DFT results

1. MgAgAs-type LuPtSb: HSE06 calculated energy gap 0.61 eV
2. W$_2$RuNi, thin (100)-oriented layer, about 8 Å thick ({110} on the underlying tetragonal axes), with Rh for the outermost Ni: HISS calculated energy gap 0.00 eV
3. IrIn$_2$(101) in I4/mcm, 8.5 Å film: HSE03+SOC calculated energy gap 0.00 eV
4. Ga$_3$Al$_2$P$_3$Sb$_2$(100) in Imm2, 8.1 Å film: HSE06 calculated energy gap 1.63 eV
5. beta-NaFeO2-type cadmium germanium nitride: HSE06 calculated energy gap 2.34 eV
6. IrPd$_2$Zn$_5$(100) in I4/mmm, 3.9 Å film: HSE06 calculated energy gap 0.00 eV
7. CrMnO$_2$F$_2$ in Cmmm: r²SCAN calculated energy gap 0.00 eV
8. Bi2Te2Se in P21/m, (010) surface, 4.3 Å film: HSE12s calculated energy gap 1.03 eV; vs experiment: bulk Bi2Te2Se (kawazulite, rhombohedral tetradymite-type, R-3m): band gap 0.3 eV (single crystal, 295 K, infrared reflectance with Kramers-Kronig analysis)
9. ordered In$_{0.2}$Ga$_{0.8}$As(100) in I-4m2, 8.1 Å film: HISS+SOC calculated energy gap 1.81 eV; vs experiment: In0.2Ga0.8As (alloy, F-43m): band gap 1.13 eV (film, 300 K, direct, epitaxial single crystal on (100) GaAs, n = 1e17 to 1e18 cm-3, electroreflectance)
10. Zr$_3$NbGa$_2$C$_2$(11-20) in P3m1, 4.9 Å film: r²SCAN+D3(BJ)+SOC calculated energy gap 0.00 eV
11. LiPoO$_2$Br(010) in P2$_1$/m, 8.2 Å film: HSEsol calculated energy gap 3.75 eV
12. PdAgSn$_4$(101) in P4/mmm, 15.1 Å film: r²SCAN+SOC calculated energy gap 0.00 eV